{"formula": "Co1 Ir3", "sg": "Pm-3m, No. 221", "case": "-2.4% biaxial strain in the (001) plane", "xc": "GGA-PBEsol", "calculated band gap [eV]": 0.00}
{"formula": "Ga1 Sc5 Te4", "sg": "I4/m, No. 87", "case": "at 0.5 GPa", "xc": "BEEF-vdW", "calculated band gap [eV]": 0.00}
{"formula": "Fe1 Ga5 Ta1", "sg": "P4/mmm, No. 123", "xc": "GGA-PBEsol", "calculated band gap [eV]": 0.00}
{"formula": "Pt1 Se2", "sg": "P6₃/mmc, No. 194", "measured": "Pt1 Se2 (1T, P-3m1): band gap 0.62 eV (film, bilayer, scanning tunneling spectroscopy)", "xc": "DFT-LDA", "calculated band gap [eV]": 0.00}
{"formula": "Al8 Au1", "sg": "I4/mmm, No. 139", "case": "-0.75% biaxial strain in the (100) plane", "xc": "r²SCAN-L", "calculated band gap [eV]": 0.00}
{"formula": "Cd1 Pb4 S2 Se3", "sg": "R3m, No. 160", "case": "at 8 GPa", "xc": "GGA-PBEsol", "remark": "doubtful: the gap is so narrow that the bands may be crossed or inverted", "calculated band gap [eV]": 0.02}
{"formula": "As3 Ga5 N1 P1", "sg": "R3m, No. 160", "xc": "HSE", "calculated band gap [eV]": 0.00}
{"formula": "SrTiO3", "sg": "R3m", "measured": "SrTiO3 (Pm-3m): band gap 3.2 eV (powder, photoelectrochemical photocurrent spectrum)", "xc": "GGA-PBEsol", "calculated band gap [eV]": 1.91}
{"formula": "In1 Sb1 Te2", "sg": "P4/mmm, No. 123", "xc": "HSE", "calculated band gap [eV]": 0.00}
{"formula": "Au1 Na1 O2", "sg": "C2/m, No. 12", "xc": "optPBE-vdW", "calculated band gap [eV]": 1.12}
{"formula": "Mn1 Rh2 Y1", "sg": "P4/mmm, No. 123", "xc": "GGA-PBEsol", "calculated band gap [eV]": 0.00}
{"formula": "ordered RuAs₁.₅P₀.₅", "sg": "Pm, No. 6", "xc": "r²SCAN0", "calculated band gap [eV]": 1.74}
{"formula": "La2 Mg1", "sg": "I4/mmm, No. 139", "xc": "HSE03", "calculated band gap [eV]": 0.00}
{"formula": "Hf1 Mo3 Se2 Te6", "sg": "P3m1, No. 156", "case": "+1.2% uniaxial strain along [0001]", "xc": "GGA-PBEsol", "calculated band gap [eV]": 0.00}
{"formula": "Ga7 In1 Se5 Te3", "sg": "P3m1, No. 156", "xc": "rev-vdW-DF2", "remark": "doubtful: the gap is so narrow that the bands may be crossed or inverted", "calculated band gap [eV]": 0.10}
{"formula": "CrFe3Se4", "sg": "P-43m", "xc": "DFT-LDA", "remark": "doubtful", "calculated band gap [eV]": 0.00}